polar orthorhombic (Pca21) ZrO₂ with Y on 3.12% of the cation sites and F on 1.56% of the anion sites, no applied stress, one SQS realization with cell contents Zr₃₁YO₆₃F
functional: r²SCAN+rVV10
ε_r^S (static, mean): 24.7
static relative permittivity ε_r along the long axis a at constant strain: 21.1
ε_b at fixed strain (static): 26.5
clamped static relative permittivity along the polar axis c: 26.6

CuCl + HCl → CuHCl₂ (gas phase, oxidative addition)
functional: PW6B95-D3(BJ)//ωB97X-D3(BJ)
remark: the same calculation in ωB97M-V missed its lab check on transition metals' reaction enthalpies; a species has a lower, rearranged form; a species is a high-lying triplet, not what would really form
enthalpy change of the reaction at 298 K: 171.3 kJ/mol

Cl/Ru(0001) with 15.9 Cl atoms nm⁻² adsorbed on the originally clean surface, reaction HCl(g) → Cl(surface) + 1/2 H2(g), periodic surface cell, 0.76 nm² in area
functional: rev-vdW-DF2//r²SCAN+rVV10
remark: r2SCAN+rVV10 missed its lab check; a rebuilt layer, which a real surface needn't reach
integral reaction energy at this coverage, averaged from zero coverage: -0.54 eV

subsurface H_i in Rh(110), 1.6 H atoms/nm², lowest-energy site within 2.15 Å below the surface
functional: RPBE on rescaled rev-vdW-DF2 geometries
remark: the same calculation in rev-vdW-DF2 missed its lab check on pure metals
reaction energy ΔE for 1/2 H₂(g) → absorbed H (ΔE < 0 exothermic): 0.36 eV
relative energy vs. surface H: 0.63 eV

otherwise H-covered Si(110), reaction SiH3Cl(g) → SiH2Cl* + H* (dissociative adsorption) at two bonded surface atoms (bare Si and bare Si), 1.25 nm² cell
functional: r²SCAN+rVV10
remark: not checked against measurements
E_ads of the unreacted molecule (negative = bound): -0.45 eV
reaction energy relative to the separated reactants: -2.42 eV

titanium aluminide (TiAl) [#123], shear displacement of 1/2[101̄] across the (111) slip plane
functional: PBEsol on r²SCAN geometries
remark: not checked against measurements
unstable stacking-fault energy, relaxed only along the normal: 918 mJ/m²
generalised stacking fault energy at complete slip, with relaxation restricted to the normal direction: 706 mJ/m²

gas-phase reaction CH3NC(CH3)NCH2 → CH3NCCH2 + CH2NH
functional: transition-state theory on ωB97M-V//PBE0-D3(BJ) with Lindemann falloff
remark: this method missed its lab check on main-group rates
log10 of the rate constant in s⁻¹ at 300 °C in 100 Pa of N₂: -14.8

an O vacancy near the interface of amorphous Al2O3 on amorphous SiO2, 5.2 Å into the amorphous Al2O3 from interface 1, at a site bonded to 4 Al
functional: HISS
remark: one site in one model; a metastable level in HSE06; the glass itself may hold the carrier; not converged with the cell's size; the same calculation in HSE06 missed its lab check
thermodynamic transition level ε(-1/-2) relative to the valence band maximum of amorphous Al₂O₃: 5.58 eV

Al-substituted polar orthorhombic Hf₀.₅Zr₀.₅O₂ with Al on 6.25% of cation sites and 1.56% of the O sites vacant to compensate it, in-plane lattice fixed to the polar phase's (111) plane at 0% biaxial strain, most stable orientation of this phase, one Hf₁₅Zr₁₅Al₂O₆₃ special quasirandom structure
functional: DFT-LDA
remark: not checked against measurements
shortest pseudocubic lattice parameter: 4.983 Å
intermediate pseudocubic lattice parameter: 4.993 Å
longest pseudocubic lattice parameter: 5.178 Å

SiH₂N(CH₃)₂* → N(CH₃)₂* + SiH₂* on Si-terminated NbSi₂(101̄2)
functional: rev-vdW-DF2
remark: this method missed its lab check; the barrier may be too low, as DFT didn't follow the whole path
activation energy from the adsorbed reactant: 0.42 eV

TiN(111), with a full layer of NH in the places of the next N, band of the antisymmetric Ti-N stretch of NH bonded to three Ti (mixed with the skeletal bend at NH bonded to three Ti; 6 modes per cell), computational cell 0.9 nm² in area
functional: r²SCAN+rVV10
remark: not checked against measurements; an idealized termination; less sure, as it couples to atoms that were held
absolute IR intensity A per cell (E-field perpendicular to the surface): 0.0 km/mol

one W ad-atom on W(110) covered by 1.0 ML of pseudomorphic Ag
functional: transition-state theory on RPBE with r²SCAN+rVV10's prefactor
remark: not checked against measurements; the clean slab's structure differs between functionals; the added element's arrangement is assumed
single-path hopping rate in the most favorable direction at 25 °C: 7.6e+07 s⁻¹
single-path hopping rate in the most favorable direction at 100 °C: 5.6e+08 s⁻¹
single-path hopping rate in the most favorable direction at 250 °C: 5.6e+09 s⁻¹
single-path hopping rate in the most favorable direction at 400 °C: 2e+10 s⁻¹

free-standing (001) slab of polar orthorhombic (Pca21) HfO₂ with 8 cation layers, [001] polar axis, fluorine replacing oxygen 2 for 1, 2 O replaced per 26 Å² on each face, face polarity from the unrelaxed cut
functional: r²SCAN+rVV10
remark: not checked against measurements; the film left that phase as it relaxed, and what it became depends on the search
effective coordination number in cation layer 7, counted from the positively polarized surface: 6.8
effective coordination number in cation layer 8, counted from the positively polarized surface: 6.9

a-InGaZnO₄ (cooling rate 270 K/ps), Zn atom (bonded to 4 O at 1.88 to 2.47 Å), quenched, defect-free, sample ID 3
functional: HSE06 on r²SCAN geometries
remark: such values missed their lab check; a learned potential made the glass
electric quadrupole interaction constant C_Q(⁶⁷Zn): 45.6 MHz

nickel monoaluminide (NiAl) [#221], (210) slab, outer planes as cut: Al/Ni/Al/Ni at depths of 0.0/0.6/1.3/1.9 Å
functional: RPBE//rev-vdW-DF2
remark: not checked against measurements
work function φ: 4.22 eV
experiment: NiAl (CsCl structure (B2), Pm-3m): work function 4.81 eV ((110) face, photoemission low-energy cutoff)

(0001) surface of InN, hydrogen-terminated away from the reaction site, reaction GaH(g) + NH2* → NH(GaH2)* (insertion in a surface bond) at a surface In atom, three out of four top-layer atoms carry H, as does an In next to the site, 1.30 nm² simulation cell
functional: RPBE//r²SCAN+rVV10
remark: not checked against measurements; the surface rearranged as it relaxed
E_ads of the unreacted molecule (negative = bound): -2.13 eV
reaction energy relative to the separated reactants: -0.98 eV